Simulation summary

r2SCAN meta-GGA predicts that MgK₂H₃F [Immm, No. 71] (+2% (001) biaxial strain) has an average volume per atom of 15.9 Å³/atom.

r2SCAN+rVV10 predicts that vanadium(IV) sulfide [R3̄m, No. 166] (constrained to the TaS₂ lattice) has a lowest q = 0 optical phonon frequency ν_opt (minus sign if imaginary) of -40.63 1/cm.

PET-OMAD-S (machine-learned potential) gives SrAuPdSi2 [I-4m2] a lowest q = 0 optical phonon frequency ν_opt (minus sign if imaginary) of 78.93 1/cm.

DFT (PBEsol) gives Na₄Cs₄PoTe₃ [I4mm, No. 107] a longitudinal wave speed c_L in a polycrystal of 2.475 km s⁻¹, a polycrystalline shear wave velocity of 1.336 km s⁻¹ and a Θ_D (elastic) of 130.1 K.

HISS+SOC predicts that Cu₂BaSe₂ [P3̄m1, No. 164] has a calculated band gap E_g of 2.05 eV. Experiment gives Cu2BaSe2 (Pnma) a band gap of 1.63 eV (diffuse reflectance).

SevenNet-0 (machine-learned potential) gives Al₄FeMn₃ [P4/mmm, No. 123] (remark: without LO-TO splitting) a highest-frequency Γ mode without LO–TO splitting of 319 1/cm.

DFT-LDA predicts that SnInAlSrO₆ [R3, No. 146] (remark: doubtful: it includes the strain energy of another functional's geometry) has a ΔE_f of -2.61 eV/atom.

r2SCAN meta-GGA predicts that SrRhGe3 [I4mm] has a bulk resistivity at room temperature of 27.8 μΩ-cm.

r2SCAN meta-GGA predicts that ordered CdSe₀.₅Te₀.₅ [I4̄2d, No. 122] has an elastic modulus C33 of 57.55 GPa, an elastic modulus C44 of 21.46 GPa, a Poisson's ratio from the Hill-averaged bulk and shear moduli of 0.355, a longitudinal wave speed c_L in a polycrystal of 3.422 km s⁻¹, a polycrystalline shear wave velocity of 1.622 km s⁻¹ and a Θ_D (elastic) of 171.2 K.

DFT-LDA gives PbGe3Si [Imm2] a ΔE_f of 0.19 eV/atom.

GW (G₀W₀@PBEsol) gives Na3As-type trilithium phosphide (under an applied pressure of 6 GPa) a calculated E_g (direct) of 2.876 eV.

DFT (PBEsol) predicts that Ni₂NbSi₂ [I4/mmm, No. 139] (remark: without LO-TO splitting) has a highest-frequency Γ mode without LO–TO splitting of 552 1/cm.

HSE06 hybrid DFT gives ZnIrBa₂O₆ [Fm3̄m, No. 225] (remark: not the ground state) a calculated band gap E_g of 1.55 eV.

DFT (PBEsol) predicts that ordered Mg₀.₄Hg₀.₆Te [I4̄m2, No. 119] has an average volume per atom of 34.0 Å³/atom.

r2SCAN meta-GGA predicts that Ca2NI [P63/mmc] (at 0.5 GPa) has a volume change of -0.888 %.

DFT (PBEsol) predicts that Li₂PtCa [P4/mmm, No. 123] (constrained to the CaPtAu₂ lattice) (remark: doubtful) has a Fermi-surface average of v_F of 5.195 10⁵ m/s.

DFT (PBEsol) predicts that Ba2SiAl [R3m] has a mean ρ_0 × λ over crystal directions of 16.82 10⁻¹⁶ Ω m², an in-plane ρλ product of 13.45 10⁻¹⁶ Ω m², a ρ_0 × λ (∥ c) of 33.71 10⁻¹⁶ Ω m² and a Poisson's ratio from the Hill-averaged bulk and shear moduli of 0.297.

DD-r2SCANH predicts that H3BOF4 [P-1] has a calculated band gap E_g of 14.78 eV.

G0W0+BSE predicts that beryllium monosulfide [P4₂/mnm, No. 136] has a refractive index n at 589 nm with electron-hole interaction of 2.290.

PET-OMat-S (machine-learned potential) gives AlZnAsSe [R3m, No. 160] (remark: without LO-TO splitting) a highest-frequency Γ mode without LO–TO splitting of 353 1/cm.

DFT (PBEsol) predicts that Sn2SiGe2 [Imm2] has a Vickers hardness H_V from an empirical formula of 4.937 GPa, a longitudinal wave speed c_L in a polycrystal of 4.445 km s⁻¹, a polycrystalline shear wave velocity of 2.527 km s⁻¹ and a Θ_D (elastic) of 280.0 K.

optB88-vdW predicts that Zn₄SSe₂Te [Cm, No. 8] has a conduction-band effective mass of 0.10 m_0.

DFT-LDA predicts that Al₅Cu₃ [Fmm2, No. 42] has a mean density of states in a window of roughly ±0.2 eV centred on E_F of 0.324 states/eV per atom.

PET-OMat-S (machine-learned potential) predicts that NiCoAu₂Ca₂P₄ [C222, No. 21] (remark: without LO-TO splitting) has a highest-frequency Γ mode without LO–TO splitting of 381 1/cm.